DFT results

In the lab, unstrained Cu (Fm-3m) shows a volume of 11.60 Å³/atom (diffraction).
Task: estimate the r²SCAN result for hcp copper (P6₃/mmc) (+1.5% (0001) biaxial strain).
Answer: average volume per atom 11.7 A^3/atom

Q: What does evGW@r2SCAN give for Rb₂TeO₂F₄ (I4/m) (ε = -2.25% along [100], all other strain components zero)?
A: The calculated VBM–CBM gap is 8.52 eV.

Task: estimate the PET-MAD-S 1.6 (machine-learned potential) result for GeSiC (I4₁md).
Answer: average volume per atom 13.9 A^3/atom

Q: What does rev-vdW-DF2 give for SO₂ (sulfur dioxide) (Aea2) (at 2 GPa)?
A: The calculated direct gap Eg,dir is 3.031 eV.

Experimentally, BiTaO4 (phase not stated) has a band gap of 2.7 eV.
Q: What does HSE06 give for BiTaO4 (I41/amd)?
A: The calculated VBM–CBM gap is 4.04 eV.

Q: What does HSE06 give for LaNiGaSi (Cmcm) (remark: without LO-TO splitting)?
A: The maximum zone-center phonon frequency (no LO-TO splitting) is 326 cm^-1.

Task: estimate the LAK result for TiAuIn2 (P4/mmm).
Answer: average volume per atom 20.2 A^3/atom

Task: estimate the HSE06 result for Ti₃CrSe₈ (P3̄m1).
Answer: largest single-site spin moment (m_max) 3.024 μ_B

Task: estimate the GGA-PBEsol result for Be₈CoIrAl₂ (P4̄m2) (at 6 GPa).
Answer: strong optical absorption onset E_onset at 10 μm⁻¹ 1.080 eV, R(589 nm) 49.04 %, refractive index at 589 nm 4.770, extinction coefficient at 589 nm 2.038, refractive index at 193 nm 2.063 and extinction coefficient at 193 nm 2.636

Q: What does GGA-PBEsol give for Fe₅Sn (Cmmm)?
A: The net magnetization is 1.83 μB/atom.

Task: estimate the GGA-PBEsol result for La2NiO4 (I4/mmm).
Answer: formation energy from the elements -2.68 eV/atom

Task: estimate the LDA result for ordered Cd₀.₇₅Hg₀.₂₅Te (Pc) (remark: doubtful: it includes the strain energy of another functional's geometry).
Answer: total energy with respect to the I4̄2m-ordered phase 0.067 meV/atom

Task: estimate the GGA-PBEsol result for CuInSn (Fmm2).
Answer: formation energy from the elements -0.03 eV/atom

Task: estimate the GGA-PBEsol result for In₃Al₃P₄As₂ (P3m1).
Answer: average volume per atom 23.7 A^3/atom

Q: What does HSE06+D3(BJ) give for C4H10O (P1)?
A: The lowest optical phonon frequency at Γ (imaginary shown as negative) is 42.20 cm^-1.

Experimentally, unstrained Ag3PO4 (P-43n) has a refractive index of 1.975 (powder, at 589 nm, grain immersion in index oils).
Task: estimate the PBE0 result for Ag₃PO₄ (silver phosphate) (P4̄3n) (+0.75% (001) biaxial strain).
Answer: strong optical absorption onset E_onset at 10 μm⁻¹ 5.364 eV, R(589 nm) 9.144 %, refractive index at 589 nm 1.867, extinction coefficient at 589 nm 0.000, refractive index at 193 nm 2.186 and extinction coefficient at 193 nm 0.276

Q: What does SCAN give for MgAg5 (P-62m) (remark: doubtful: it includes the strain energy of another functional's geometry)?
A: The formation energy from the elements is -0.10 eV/atom.

Experiment gives unstrained SiO2 (coesite, C2/c) a refractive index of 1.596 (at 589 nm, mean index).
Task: estimate the HSE06 result for coesite (silica) (-1% (100) biaxial strain).
Answer: strong optical absorption onset E_onset at 10 μm⁻¹ 9.428 eV, R(589 nm) 4.679 %, refractive index at 589 nm 1.552, extinction coefficient at 589 nm 0.000, refractive index at 193 nm 1.651 and extinction coefficient at 193 nm 0.000

Q: What does optPBE-vdW give for Ba₃Al₂GeSi (C2/c)?
A: The average volume per atom is 32.0 A^3/atom.

Q: What does PBEsol+DMFT give for FePt₂Cd (P4/mmm)?
A: The calculated VBM–CBM gap is 0.00 eV.

Q: What does optPBE-vdW give for Y₄SnSbS₂ (P2/m) (-2.4% (010) biaxial strain)?
A: The calculated VBM–CBM gap is 0.00 eV.

Task: estimate the r²SCAN result for Sr₂Ag₂SeTeF₂ (Cmm2).
Answer: directionally averaged hole effective mass (harmonic mean) 0.589 m₀ and total energy with respect to the P4mm-ordered phase 2.000 meV/atom

Q: What does GGA-PBEsol give for PtCu3Al6 (P3m1)?
A: The average volume per atom is 15.0 A^3/atom.

Task: estimate the r²SCAN result for Ti₂NbTe₄ (C2/m).
Answer: a 14.60 Å, b-axis length 3.865 Å, c-axis length 7.055 Å, density 6.601 g/cm³, mean distance to the closest neighbouring atom 2.785 Å and interaxial angle β in the conventional cell 117.9 degrees